monoclinic hafnium oxide (space group P2₁/c, #14)
functional: r2SCAN
volume: 11 Å³ per atom
observed: volume = 11.53 Å³/atom (diffraction)

NiPdSi (space group P4/nmm)
functional: PBEsol
volume: 14 Å³ per atom

Fe7Pb7F34 (space group C2/m)
functional: r2SCAN+rVV10
remark: not the ground state
volume: 14 Å³ per atom
observed: volume = 14.24 Å³/atom (diffraction)

SnPt₆Ta (space group P4/mmm, #123), -3% isotropic strain within the (001) plane
functional: PET-OMat-S (machine-learned potential)
volume: 16 Å³ per atom

hexagonal C40 titanium disilicide
functional: MS0
volume: 14 Å³ per atom
observed: TiSi2 (Fddd): volume = 14.14 Å³/atom (diffraction)

In₂Au₅Ag (space group Pmm2, #25)
functional: MACE-MPA-0 (machine-learned potential)
volume: 19 Å³ per atom

ordered LuW₀.₅Mo₀.₅ (space group P4mm, #99)
functional: PBEsol
volume: 21 Å³ per atom

nickel hexachlorostannate (space group R-3, #148)
functional: PBEsol
volume: 22 Å³ per atom

gallium(III) sulfide (space group R-3m, #166), P = 3 GPa
functional: rVV10
volume: 18 Å³ per atom
observed: Ga2S3 (Cc) at ambient pressure: volume = 21.34 Å³/atom (294 K, diffraction)

Cu₂AgRu (space group P2/m, #10), +2.4% isotropic strain within the (001) plane
functional: r2SCAN
volume: 14 Å³ per atom

Al₃Cu₈CoTi₄ (space group P4/mmm, #123), P = 4 GPa
functional: SevenNet-l3i5 (machine-learned potential)
volume: 13 Å³ per atom

GaB₅N₄P₂ (space group P-6m2, #187)
functional: r2SCAN+rVV10
volume: 12 Å³ per atom